Lattice constant a: calculated and measured

### double perovskite Ba2YBiO6 (Fm-3m)
| source | value | notes |
|---|---|---|
| DFT-PBE | 8.678 Å | calculated |
| DFT-PBEsol | 8.566 Å | calculated |
| expt. | 8.568 Å | ordered perovskite |
| expt. | 8.568 Å | cubic ordered perovskite |

### LiGe (I41/amd)
| source | value | notes |
|---|---|---|
| DFT-PBEsol | 4.016 Å | calculated |
| expt. | 4.053 Å | high-pressure phase, powder |

### LaRh3B2 (P6/mmm)
| source | value | notes |
|---|---|---|
| DFT-PBEsol | 5.438 Å | calculated |
| DFT-r2SCAN | 5.488 Å | calculated |
| expt. | 5.48 Å | CeCo3B2 type |
| expt. | 5.484 Å | hexagonal kagome-layered structure, powder X-ray diffraction refinement |
| expt. | 5.483 Å | diffraction |
| expt. | 5.486 Å | hexagonal kagome-layered structure, powder X-ray diffraction refinement |

### FeSi-type PtAl
| source | value | notes |
|---|---|---|
| DFT-r2SCAN | 4.878 Å | calculated |
| revTPSS | 4.868 Å | calculated |
| DFT (LDA) | 4.834 Å | calculated |
| DFT-PBE | 4.915 Å | calculated |
| PBE+D3 | 4.862 Å | calculated |
| expt. | 4.863 Å | FeSi type, powder XRD with LaB6 standard |
| expt. | 4.864 Å | cubic chiral B20 (FeSi type), 300 K, powder XRD |